Calculated properties

PET-OMAD-S (machine-learned potential) predicts that Ga$_3$AsSb$_2$ in P3m1 has a volume per atom of 27 A^3/atom. r2SCAN gives Hf$_3$ZrV$_4$Sn$_4$ in Amm2 a mean bond length at the Zr site for 5-fold coordination of 2.877 Å. HSEsol gives Al2PbBr6 in R3 a calculated band gap E$_g$ of 3.2 eV. rVV10 predicts that LiRhF4 in Cmmm (remark: doubtful) has a m$_h$* (harmonic average over directions) of 4.276 m₀. PET-OMAD-S+D3(BJ) (machine-learned potential) predicts that HgZn$_3$S$_2$Te$_2$ in R3m has a K$_0$ of 59 GPa. GW (G₀W₀@r2SCAN) predicts that GeTiO$_4$ in Cc ((100) biaxial strain, ε = -2%) (remark: doubtful: the step to a band edge, which was taken from another method's bands, may not hold here) has a calculated band gap E$_g$ of 7.0 eV. LAK gives SrCa$_2$LiN in P4/mmm a mean density of states in a window of roughly ±0.2 eV centred on E$_F$ of 0.662 states/eV per atom. TPSS predicts that TaCo in Pm$\bar{3}$m (cell parameters taken from VCo) has a net magnetization of 0.8 μB per atom. PBEsol+DMFT predicts that VFeCoSn in F$\bar{4}$3m has a calculated band gap E$_g$ of 0.0 eV. r2SCAN predicts that ZrRuPdGa in I$\bar{4}$m2 has a mean density of states in a window of roughly ±0.2 eV centred on E$_F$ of 0.282 states/eV per atom, a ⟨v$_F$⟩ of 6.641 10⁵ m/s, a direction-averaged ω$_p$ of 4.650 eV, a ħω_p,ab of 1.700 eV, a Drude ħω_p (c-axis component) of 7.688 eV and a bulk resistivity × MFP, directional mean of 15.99 10⁻¹⁶ Ω m². BEEF-vdW predicts that HfAgCu in I4mm has a mean density of states in a window of roughly ±0.2 eV centred on E$_F$ of 0.613 states/eV per atom, a ⟨v$_F$⟩ of 2.704 10⁵ m/s, a Hill-averaged shear modulus G$_H$ of 27.98 GPa, a VRH-averaged elastic modulus E of 77.75 GPa, an elastic stiffness constant C$_{11}$ of 127.5 GPa and an elastic stiffness constant C$_{12}$ of 123.5 GPa. rVV10 gives ZnGa2SnO6 in P-3m1 a calculated band gap E$_g$ of 0.0 eV. PBEsol gives Ba$_4$SbCl$_5$ in Immm (remark: doubtful) a low-frequency dielectric constant of 10. PBEsol predicts that Hf$_2$Ta$_2$C$_3$ in I4/mmm has a lowest optical-branch frequency at the BZ center (negative for an imaginary mode) of 123.1 cm^-1, a phonon-limited basal-plane resistivity at 300 K of 47.81 micro-ohm cm, an e-ph resistivity at 300 K (I ∥ c) of 36.09 micro-ohm cm, a dimensionless electron–phonon coupling λ$_{el}$-ph of 0.721 and a 300 K electron mean free path of 3.510 nm. r2SCAN predicts that NaCd2GaSe3S in Cm has a density of 4.537 g/cm3, a mean nearest-neighbour (NN) spacing of 2.454 Å, a lattice parameter a of 8.920 Å, a unit-cell parameter b of 8.835 Å, a lattice constant c of 6.982 Å and a conventional unit cell angle β of 128.7 °. LDA predicts that Ca$_2$SnO$_4$ (calcium orthostannate) in Pbam has a volume per atom of 13 A^3/atom. As measured, Ca2SnO4 (Pbam) has a volume of 13.02 Å³/atom (diffraction).